DFT results

Ba2LaGeSe5 (space group Cmc21)
functional: r2SCAN+rVV10
incompressibility: 38 GPa

Sn2RhMg8 (space group Immm, no. 71)
functional: r²SCAN
incompressibility: 49 GPa

α-Fe
functional: r²SCAN
incompressibility: 177 GPa
measured: bulk modulus = 160 GPa (approximate)

Ga4NiCo2Mn (space group R-3m, no. 166)
functional: r²SCAN
incompressibility: 158 GPa

Ga6Zn2Ag3 (space group R-3m, no. 166)
functional: r²SCAN
incompressibility: 77 GPa

YLuO3 (space group P63/mmc, no. 194)
functional: r²SCAN
incompressibility: 152 GPa

Ca3LaZn4 (space group P4/mmm)
functional: r²SCAN
incompressibility: 40 GPa

ordered ZnTe0.5Se0.5 (space group Cm, no. 8)
functional: r2SCAN+rVV10
incompressibility: 59 GPa

YPdP (space group Pnma)
functional: r²SCAN
incompressibility: 123 GPa

Ga7Zn (space group Fm-3m, no. 225)
functional: r²SCAN
incompressibility: 60 GPa

AuEuSb (space group P63/mmc, no. 194)
functional: r2SCAN+rVV10
incompressibility: 60 GPa

theta-CuAl2 (space group I4/mcm)
functional: r²SCAN
incompressibility: 115 GPa
measured: bulk modulus = 113.4 GPa (4.2 K, ultrasonic pulse-echo)